First-principles data

LaYO3 in P3m1 (under biaxial strain of -3.6% in the (0001) plane, other dimensions fixed) was studied in rev-vdW-DF2, where its strain energy equals 48.22 meV/atom and its mean in-plane stress σ∥ (positive = tensile) equals -15.33 GPa.
Sc2InGaSe6 in R3 ((0001) plane strained biaxially by -2%) was studied in GGA-PBEsol (remark: doubtful: the gap is so narrow that the bands may be inverted), where its electron effective mass m* equals 0.47 m_e.
Cd2SnSe3 in P-3m1 (fixed Pb2SnSe3 cell) was studied in r²SCAN, where its calculated lowest direct bandgap equals 0.700 eV.
YLuRu6C4 in P6/mmm was studied in GGA-PBE, where its volume equals 13 A^3/atom.
Within GGA-PBE, V6BC3 in P-3m1 is found to have a largest local magnetic moment (spin contribution) of 0.000 Bohr magnetons.
NbWS2Se2 in P-6m2 ((0001) plane strained biaxially by -1%) was studied in r2SCAN+rVV10, where its mean density of states in a window of roughly ±0.2 eV centred on EF equals 0.462 states/eV per atom.
hexagonal VSi2 was studied in PET-OMAD-S (machine-learned potential), where its volume equals 12 A^3/atom. In experiments on VSi2 (P6222), the volume is 12.82 Å³/atom (diffraction).
Within GFN1-xTB (tight binding), SnSi in Pmma is found to have a wavenumber of the lowest-lying optical phonon at the Brillouin zone centre (negative if imaginary) of 18.34 cm^-1.